First-principles data

r2SCAN gives the (112̄1) surface plane of hexagonal GeOsSc (space group P6̄2m) a surface energy of 1.90 J/m². r2SCAN gives cubic Al₇Ta (space group Fm3̄m) a density of 4.80 g/cm³, an energy above competing phases of 124 meV/atom, a cohesive energy of 4.20 eV/atom and a states at Fermi level of 0.52 per eV per atom. r2SCAN predicts that the (115) surface plane of tetragonal AgPd₁₅Sn₄ (space group P4/mmm) has a work function of 4.77 eV. r2SCAN gives hexagonal LiPt (space group P6̄m2) a net magnetic moment of 0.00 μB per atom. HSE06 predicts that orthorhombic O₄SrU has a computed least direct gap of 4.04 eV. r²SCAN+rVV10 gives tetragonal Cu₁₆FeMg₈Sn₇Te₃₂ (space group I4̄2m) a largest atomic moment of 3.51 μB, a magnetisation of 0.03 T, a size of the spin polarisation at Fermi level of 65 % and a lead of parallel spins over the best other order of 10 meV per magnetic atom. r2SCAN gives the (110) surface plane of cubic Ni₂SbZn (space group Fm3̄m) (spin polarization neglected) a surface energy of 0.76 J/m². r2SCAN gives K2CdO2 (space group Pbcn) a volume of 19.1 Å³ per atom. Measurements on it find a volume of 19.20 Å³/atom (diffraction). r²SCANh predicts that LiTl7Ti8W8O40F8 (space group Cm) has a net magnetic moment of 0.00 μB per atom. HSE06 gives trigonal ordered AuIn₀.₅Al₀.₅O₂ (space group P3̄m1) a computed band gap of 1.09 eV. r2SCAN predicts that cubic CCe₃Ga (space group Pm3̄m) has a net magnetic moment of 0.49 μB per atom. r²SCAN+rVV10 predicts that tetragonal AsSe₃Y₄ (space group I4/mmm) has a net magnetic moment of 0.00 μB per atom. r2SCAN predicts that orthorhombic C₃Nb₂Ta (space group Immm) has a net magnetic moment of 0.00 μB per atom. r²SCAN+rVV10 gives zinc-blende InP (space group F4̄3m) a density of 4.75 g/cm³ and a cohesive energy of 3.45 eV/atom. When it is measured, the density is 4.787 g/cm³ (300 K) and the cohesive energy is 3.48 eV per atom. r2SCAN predicts that trigonal Ca₃Cu₂Mg₂P₄ (space group P3̄m1) has a volume of 19.7 Å³ per atom. r²SCAN+rVV10 predicts that the (110) surface plane of orthorhombic Hf₃Sn (space group Cmcm) has a surface energy of 1.81 J/m². r2SCAN predicts that the (131) surface plane of monoclinic N₆ScTi₅ (space group C2/m) has a work function of 2.55 eV. r2SCAN predicts that the (100) surface plane of orthorhombic O₁₂Se₃Y₂ (space group Pbcn) has an adsorption energy of whole H2 in r2SCAN of -0.18 eV. PBEsol gives tetragonal InScZr₂ (space group P4/mmm) a volume of 21.5 Å³ per atom. r2SCAN predicts that the (100) surface of Ba3GeO5 (space group I4/mcm) has a surface energy of 0.79 J/m². r²SCAN+U+rVV10 gives the (011̄) surface plane of triclinic Cu₇O₁₉V₆ (space group P1̄) an ionization potential of 6.48 eV. r²SCAN+rVV10 gives hexagonal Bi₃OTe₃ (space group P6₃/m) a formation energy of -0.39 eV per atom. DD-RSH-CAM predicts that trigonal Ca₄O₉V₂ (space group P3̄c1) has a computed excess of the least direct gap over the band gap by DD-RSH-CAM of 0.02 eV. r2SCAN predicts that a neutral Se-site vacancy (VSe) in monoclinic K₂Se₃Sn (space group P2₁/c) (at the Se-rich extreme) has a formation energy of 1.27 eV.